Simulation summary

crystal & symmetry & case & lab value & functional & volume per atom [Å³ per atom] \\
\hline
ordered Cs$_{0.5}$Rb$_{2.5}$AuBr$_{2}$ & No. 12 & ε$_{biax}$ = -1.5% in the (001) plane & - & GGA-PBEsol & 40.8 \\
Ti3GeO8 & C2/m & - & - & rigid-ion Morse (force field) & 10.2 \\
ZnO & - & - & volume 11.90 Å³/atom (293 K, diffraction) & AM05 & 11.9 \\
MoNbRuCu & No. 10 & - & - & HSE06 hybrid DFT & 14.5 \\
NaSrTeI & No. 160 & - & - & r2SCAN meta-GGA & 37.1 \\
ordered Mg$_{0.5}$Zn$_{0.5}$O & No. 31 & ε$_{biax}$ = +0.8% in the (001) plane & - & optPBE-vdW & 12.9 \\
HfIn3N4 & Pm-3m & +1.6% biaxial strain in the (110) plane & - & HSE06 hybrid DFT & 12.9 \\
MgLa$_{2}$ & No. 123 & - & - & MACE-MPA-0 (machine-learned potential) & 33.1 \\
AlTe & C2/m & - & - & rev-vdW-DF2 & 31.9 \\
GeSSe & No. 14 & - & - & HSE06+D3(BJ) & 24.8 \\
Au$_{3}$BiTe$_{4}$ & No. 12 & - & - & GGA-PBEsol & 26.3 \\
Rb3ScCl6 & R-3 & - & Rb3ScCl6 (Fm-3m): volume 30.52 Å³/atom (293 K, diffraction) & DFT-LDA & 30.0 \\
V2WMo & Fm-3m & at 3 GPa & - & LAK & 14.7 \\
ordered Mg$_{0.5}$Hg$_{0.25}$Zn$_{0.25}$Se & No. 115 & - & - & WC & 25.9 \\
ordered Mg$_{0.5}$Zn$_{0.5}$Te & No. 115 & ε$_{biax}$ = -1.5% in the (001) plane & - & DFT-LDA & 29.7 \\
BaNiGa & P-6m2 & - & - & GGA-PBEsol & 24.1 \\
zinc blende Si$_{0.5}$Ge$_{0.5}$ & - & ε$_{biax}$ = +1.2% in the (111) plane & - & Tersoff (force field) & 21.7 \\
A7 Sb & - & - & volume 30.21 Å³/atom (299 K, diffraction) & DFT-LDA & 30.2 \\
Sc2SeTe & P63/mmc & - & - & r2SCAN+rVV10 & 23.0 \\
ScInW2N6 & Pm & -2% biaxial strain in the (100) plane & - & r2SCAN meta-GGA & 13.9 \\
ScPtCo$_{2}$ & No. 123 & external pressure of 10 GPa & - & r2SCAN meta-GGA & 13.4 \\
TiPtS$_{3}$Se & No. 156 & ε$_{biax}$ = +0.8% in the (0001) plane & - & rVV10 & 20.6 \\
LuTaN2 & P63/mmc & - & - & GGA-PBEsol & 11.3 \\
Y$_{2}$Ag$_{2}$Sn & No. 10 & - & - & HSE06 hybrid DFT & 23.9 \\